Compound, Symmetry, Case, lab value, Method, Remark, Result
Co2AgCu, P2/m, -, -, SCAN, -, DOS within ~0.2 eV of EF 0.483 states/eV per atom; average Fermi velocity 4.998 10⁵ m/s; spin polarization near EF -49.56 %; maximum spin magnetic moment on a single atom 1.926 μB
ordered Ta1.5Nb1.5C2, P3m1, -, -, r²SCAN, -, volume per atom 13 Å³/atom
wurtzite AlSb, P63mc, -, AlSb (F-43m): highest zone-centre phonon 319 cm⁻¹ (infrared reststrahlen reflectivity), GGA-PBEsol, without LO-TO splitting, top zone-centre optical mode 320 1/cm
inverse spinel Mg2O4Sn, Imma, -, -, GGA-PBE, -, maximum distance from O to its first-shell neighbors 2.141 angstrom
La4O4S3Te, Cm, biaxially strained by -0.5% in the (100) plane, -, PET-MAD-S 1.6 (machine-learned potential), -, volume per atom 20 Å³/atom
VCu2Ge, P4/mmm, -, -, SevenNet-l3i5 (machine-learned potential), -, enthalpy of formation 0.0 eV atom⁻¹
MoO9W2, Cmmm, "+3% strain along the [001] axis, no transverse cell relaxation", -, GGA-PBE, -, "ΔE vs. the undeformed cell 20.01 meV per atom; uniaxial stress (+ tensile, − compressive) 15.17 GPa"
AgCu2Sn, P-6m2, biaxially strained by +0.8% in the (0001) plane, -, r²SCAN, -, lattice parameter a 4.150 angstrom; unit-cell parameter c 4.810 angstrom; mass density 8.186 g/cm^3; mean NN distance 2.541 angstrom; smallest first-neighbour distance of copper 2.400 angstrom; maximum distance from Cu to its first-shell neighbors 2.682 angstrom
CaCsH3, Pm-3m, -, -, DFT-LDA, -, hole effective mass mh* harmonically averaged over directions 0.691 m_0
ordered W3Ga0.5Al0.5, Pm-3, +2.4% uniaxial strain parallel to [110], -, GGA-PBE, -, calculated Eg 0.0 eV
ordered MoS1.25Se0.75, P3m1, "biaxially strained by +2% in the (0001) plane, cell otherwise fixed", -, PBE+D3(BJ), -, mean NN distance 2.458 angstrom; smallest first-neighbour distance of molybdenum 2.417 angstrom; maximum distance from Mo to its first-shell neighbors 2.532 angstrom
Cd4HgSe5, P3m1, "+2.4% biaxial strain in the (0001) plane, other dimensions held", -, GGA-PBEsol, -, calculated Eg 0.0 eV
Mn2GaAlGe2, P4mm, -, -, GGA-PBEsol, -, volume per atom 15 Å³/atom
MoNbSe4, P-6m2, biaxially strained by +0.75% in the (0001) plane, -, rev-vdW-DF2, -, lattice parameter a 3.402 angstrom; unit-cell parameter c 12.88 angstrom; mass density 6.491 g/cm^3; mean NN distance 2.577 angstrom; smallest first-neighbour distance of niobium 2.597 angstrom; maximum distance from Nb to its first-shell neighbors 2.597 angstrom
F6PRb, R-3, -, -, DFT-LDA, doubtful: it includes the strain energy of another functional's geometry, enthalpy of formation -3.0 eV atom⁻¹
ordered Sc0.5In0.5N, C2/m, biaxially strained by -1% in the (001) plane, -, GGA-PBE, -, calculated direct band gap 1.575 eV